When YNiCuSi2 [I-4m2] is calculated with HSE03, the calculated energy gap is 0.00 eV.
When the (101) surface of AuAgIn4 [P4/mmm] (7.6 Å film) is calculated with r²SCAN+SOC, the vacuum work function is 4.03 eV.
When monoclinic Mo1 Nb6(100) surface [C2/m, monoclinic] (15.3 Å film) is calculated with DFT (r2SCAN), the DOS within ~0.2 eV of E_F is 1.107 states/eV per atom.
When tetragonal Au1 Ba1 Mg1(101) surface [P4/nmm, tetragonal] (11.9 Å film) is calculated with hybrid DFT (HSE06), the DOS within ~0.2 eV of E_F is 0.683 states/eV per atom.
When an ultrathin sheet of orthorhombic ordered TlOCl₀.₅Br₀.₅ [Pmm2, orthorhombic] (3 layers) is calculated with HSE06+D3 (remark: doubtful), the IP is 8.26 eV.
When a neutral O interstitial in Pt5Ag7 [Pm] (36-atom cell, Pt-rich) is calculated with MACE-MPA-0 (machine-learned potential), the ΔE_f is 0.78 eV.
We ran DFT (r2SCAN) on the (0001) surface of Au3Cu3Ga [P63/m] (11.2 Å film) and found that its specific surface energy is 0.99 J m⁻².
When substitutional As on the O site (As_O) (3-fold site) in M-type YTaO₄ (1 in 16) is calculated with DD-PBE0 (remark: doubtful: differences from other cells or methods may come from unequal k-meshes, smearings or other settings), the largest local magnetic moment (spin contribution) is 0.316 μ_B.
When the (100) surface of GaAl2AsSb2 [I-4m2] (4.2 Å film) is calculated with r²SCAN+D3(BJ)-ATM, the specific surface energy is 0.64 J m⁻².
When the (110) surface of NiVO4 [C2/c] (13.6 Å film) is calculated with DFT (r2SCAN), the nearest-neighbor distance averaged over all atoms is 1.732 Å, the film thickness t from the outermost nuclear positions is 11.17 Å and the smallest interatomic separation is 1.629 Å.
We ran DFT-PBEsol on a neutral O vacancy (V_O) (site 4 of 10) in monoclinic ordered MgHf₀.₅Ti₁.₅O₅ [Cm, monoclinic] (48-atom cell) and found that its calculated largest energy gap near the Fermi level is 2.501 eV and its calculated electronic gap between occupied and empty levels is 0.286 eV.
When a neutral Si vacancy (V_Si) in trigonal Al6 Co1 Si2 [P31m, trigonal] (27-atom cell) is calculated with DFT-PBEsol, the DOS within ~0.4 eV of E_F is 0.327 states/eV per atom.
In the lab, WMoS2Se2 (alloy, P63/mmc) shows an optical gap of 1.74 eV (nanostructure, UV-Vis absorbance). When WMoS2Se2 [P-6m2] is calculated with r²SCAN+D3(BJ)-ATM, the calculated largest energy gap near the Fermi level is 0.300 eV and the calculated electronic gap between occupied and empty levels is 0.300 eV.
When tetragonal Hf1 Mn2 P2 [I4/mmm, tetragonal] is calculated with DFT-PBEsol, the enthalpy of formation is -0.90 eV atom⁻¹.
We ran DFT (r2SCAN) on substitutional In on the Ti site (In_Ti) in CsCl-type TiCo (1 in 16) and found that its DOS within ~0.4 eV of E_F is 0.557 states/eV per atom, its near-E_F spin polarization is 67.83 %, its cell spin magnetic moment is 14.11 μ_B and its largest local magnetic moment (spin contribution) is 1.429 μ_B.
We ran DFT (r2SCAN) on orthorhombic Ba2 O22 Ti13 [Cmce, orthorhombic] and found that its enthalpy of formation is -3.24 eV atom⁻¹.
We ran DFT-PBEsol on orthorhombic ordered Cd₀.₇₅Zn₀.₂₅S₀.₂₅Se₀.₇₅ [Amm2, orthorhombic] and found that its G_Hill is 18.04 GPa, its polycrystalline Young's modulus (Hill) is 48.88 GPa, its ν_VRH is 0.354, its speed of sound (longitudinal, polycrystalline) is 3.849 km s⁻¹, its polycrystalline transverse sound velocity is 1.828 km s⁻¹ and its Debye temperature from elastic constants is 207.1 K.
We ran DFT-PBEsol on rhombohedral Cu2 Ni2 Ru1(112̄0) surface [R3̄m, rhombohedral] (6.4 Å film) and found that its specific surface energy is 2.48 J m⁻².
We ran DFT (r2SCAN) on tetragonal Ge2 N1 Y4 [I4/mmm, tetragonal] and found that its cell length a is 4.575 Å, its unit-cell parameter c is 15.27 Å, its density is 5.352 g cm⁻³, its nearest-neighbor distance averaged over all atoms is 2.558 Å and its smallest interatomic separation is 2.288 Å.
When SiGe [P-4m2] is calculated with DFT (r2SCAN), the cell length a is 3.928 Å and the unit-cell parameter c is 11.08 Å.
When a neutral N vacancy (V_N) in cubic N1 Nb1 Ti3 [Pm3̄m, cubic] (35-atom cell) is calculated with DFT-PBEsol, the DOS within ~0.4 eV of E_F is 0.799 states/eV per atom.
When Ca2PdPtIn12 [I4/mmm] is calculated with DFT (r2SCAN), the density is 7.191 g cm⁻³, the nearest-neighbor distance averaged over all atoms is 2.869 Å, the average distance from Pd to its 8 nearest neighbors is 2.785 Å and the average distance from Pt to its 8 nearest neighbors is 2.790 Å.
We ran DFT (r2SCAN) on tetragonal Cu1 Ga1 Si2 Sr1 [I4̄m2, tetragonal] and found that its cell length a is 4.288 Å, its unit-cell parameter c is 10.02 Å, its density is 4.992 g cm⁻³, its nearest-neighbor distance averaged over all atoms is 2.615 Å and its smallest interatomic separation is 2.397 Å.
We ran hybrid DFT (HSE06) on monoclinic ordered In₀.₃₇₅Ga₀.₅Al₀.₁₂₅Sb [Pm, monoclinic] and found that its calculated largest energy gap near the Fermi level is 0.463 eV and its calculated electronic gap between occupied and empty levels is 0.463 eV.